Simulation summary

Crystal; Symmetry; Case; Theory; Remark; Result; measured
trigonal ordered Rb0.5Li0.5AgTe; P-3m1, No. 164; -; r2SCAN; -; electron effective mass m* 0.14 m0; -
alpha-N; Pa-3, No. 205; pressure: 1 GPa; HSE06+D3; without LO-TO splitting; highest phonon wavenumber at q = 0 (without LO–TO splitting) 2563 cm-1; N2 (Pa-3) at ambient pressure: highest zone-centre phonon = 2328 cm⁻¹ (Raman)
tetragonal Ta2HfVN4; P4mm, No. 99; -; MACE-MPA-0 (machine-learned potential); -; E_form -1.21 eV per atom; -
monoclinic ordered Hf0.5Ti0.5O2; P2/c, No. 13; in the unit cell of HfZrO4; HSE06; -; calculated band-gap energy 4.16 eV; Hf0.5Ti0.5O2 (orthorhombic, Pbcn): optical gap = 3.42 eV (film, annealed, indirect allowed transition, XPS Hf:Ti 0.38:0.62, optical absorption)
tetragonal CaNbP; P4/nmm, No. 129; -; PBEsol; -; frequency of the lowest Γ-point optical mode (negative values denote imaginary frequencies) 156.3 cm-1; -
trigonal MgCd5S2Te4; P3m1, No. 156; pressure: 3 GPa; HISS; -; calculated band-gap energy 1.47 eV; -
monoclinic TaPt2Se4STe; Cm, No. 8; -; rVV10; -; calculated band-gap energy 0.00 eV; -
La2FeAlO6; I4/m; +3% biaxial strain in the (001) plane; r2SCAN+rVV10; not the ground state; average volume per atom 11.9 Å^3/atom; -
BaNbAuAs2; I-4m2; -; r2SCAN-L; doubtful: it includes the strain energy of another functional's geometry; E_form -0.64 eV per atom; -
Al3As2P; Imm2; -; MACE-MPA-0+D3(BJ) (machine-learned potential); -; average volume per atom 21.8 Å^3/atom; -
orthorhombic ordered Sn0.5Ge0.5O2; Pmmm, No. 47; uniaxial [100] strain of +4.5%; HSE06; -; frequency of the lowest Γ-point optical mode (negative values denote imaginary frequencies) 98.03 cm-1; -
rhombohedral Pb4CdSTe4; R3m, No. 160; -; r2SCAN; -; directionally averaged hole effective mass (harmonic mean) 0.247 m0; -